Crystal	Symmetry	Case	Theory	Remark	Result	measured
In2Ga3BN6	P3m1	-	DFT (PBEsol)	-	hole effective mass m_h* harmonically averaged over directions 0.370 mₑ	-
PtCoGeSi	Pmn21	-	PET-OMat-S (machine-learned potential)	-	atomic volume 14.3 Å³/atom	-
rock-salt TiN	Fm-3m	+1.6% uniaxial strain along [001], other dimensions held	DFT (r2SCAN)	-	density of states within about 0.2 eV of the Fermi energy 0.407 states/eV per atom; average electron speed at the Fermi level 7.296 10⁵ m/s	-
Si3CGe2	P3m1	-4.5% biaxial strain in the (0001) plane, other dimensions held	SevenNet-0 (machine-learned potential)	-	energy relative to the unstrained structure 40.74 meV/atom; average of the two in-plane principal stresses (tension taken as positive) -9.046 GPa	-
anti-CdCl2-type Cs2O	-	-1.2% biaxial strain in the (0001) plane	PBEsol+D3(BJ)	-	atomic volume 29.6 Å³/atom	unstrained Cs2O (R-3m): volume = 33.10 Å³/atom (diffraction)
CoPtCu	P3m1	-0.8% biaxial strain in the (0001) plane	DFT (PBEsol)	-	out-of-plane strain normal to (0001) 0.622 %	-
InBP2	P3m1	+3% uniaxial strain along [0001]	DFT (r2SCAN)	-	atomic volume 18.5 Å³/atom	-
WReS6	P4/m	-	r²SCAN+rVV10	-	formation enthalpy -0.30 eV atom⁻¹	-
CsPbSnI5	Fmmm	+1% uniaxial strain along [010]	PBE0@PBE	-	theoretical bandgap energy 3.10 eV	-
ordered CoAuIn1.5Al1.5	Pm	+2.4% biaxial strain in the (001) plane	DFT (PBE)	-	density of states within about 0.2 eV of the Fermi energy 0.333 states/eV per atom; energy relative to the unstrained structure 9.170 meV/atom; average of the two in-plane principal stresses (tension taken as positive) 3.474 GPa	-
Mg2VP2O9	I4cm	-	PBE+U	-	largest atomic spin magnetic moment 1.100 Bohr magnetons	-
KScZr2O6	Amm2	-	SevenNet-0 (machine-learned potential)	-	minimum optical phonon frequency ω_min at the Γ point (imaginary modes negative) -56.57 cm⁻¹	-
Li6LaYAs4	P2/m	-	DFT (PBE)	-	formation enthalpy -1.02 eV atom⁻¹	-
Gd4Pt7Si2	Pbam	-	PBE+U	-	formation enthalpy -1.08 eV atom⁻¹	-
CuPt-ordered GaAlAs2	R3m	-	GFN1-xTB (tight binding)	without LO-TO splitting	ω_max(Γ) 322 cm⁻¹	-
ordered BiTe0.5Se0.5	P3m1	-1.5% uniaxial strain along [1-100]	PBE+D3(BJ)	-	lattice parameter a 4.280 Å; unit-cell edge length c 23.29 Å; density ρ 8.347 g cm⁻³; average nearest-neighbor distance ⟨d_NN⟩ 3.007 Å; minimum first-shell distance around Bi 2.888 Å; maximum distance from Bi to its first-shell neighbors 3.367 Å	-